Simulation summary

[r²SCAN+D3(BJ)] As2Se3 (C2/m), sheet, 2 layers: ionisation energy = 5.31 eV
[HSE] strontium palladium oxide Sr2PdO3 (Immm), (010) surface, 4.0 Å film: ionisation energy = 4.26 eV
[GGA-PBE] LiSbSe2 (Cm), (010) surface, 5.7 Å film: ionisation energy = 5.06 eV
[HSEsol] diamond cubic Si (Fd-3m), (111) surface, 6.3 Å film, hydrogen-capped: ionisation energy = 5.35 eV
[r²SCAN] indium gallium aluminum antimonide In2Ga2AlSb5 (R3m), (11-20) surface, 4.5 Å film: ionisation energy = 5.11 eV
[GGA-PBE] strontium calcium bromide SrCaBr4 (R-3m), (11-20) surface, 10.4 Å film: ionisation energy = 5.97 eV
[WC] γ-CsPbI3 (Pnma), (010) surface, 4.9 Å film: ionisation energy = 5.86 eV [experiment: CsPbI3 (orthorhombic perovskite, Pnma): ionisation energy 6.25 eV (film, UPS with fitted band onset)]
[vdW-DF-cx] Ga2AlAsSb2 (P3m1), (11-20) surface, 6.5 Å film: ionisation energy = 4.95 eV
[DFT-LDA] hexagonal GaTe (P63/mmc), sheet, 1 layer: ionisation energy = 5.52 eV [experiment: GaTe (C2/m): ionisation energy 4.95 eV]
[HSE] tin oxide SnO2, sheet: ionisation energy = 9.60 eV
[optB88-vdW] hafnium tin selenide HfSn2Se6 (C2/m), sheet, 2 layers: ionisation energy = 6.12 eV
[rev-vdW-DF2] zinc-blende InSb (F-43m), (110) surface, 13.8 Å film: ionisation energy = 4.66 eV [experiment: ionisation energy 4.77 eV (single crystal, (110) face, 300 K, p-type, 5e14 cm-3, photoelectric emission)]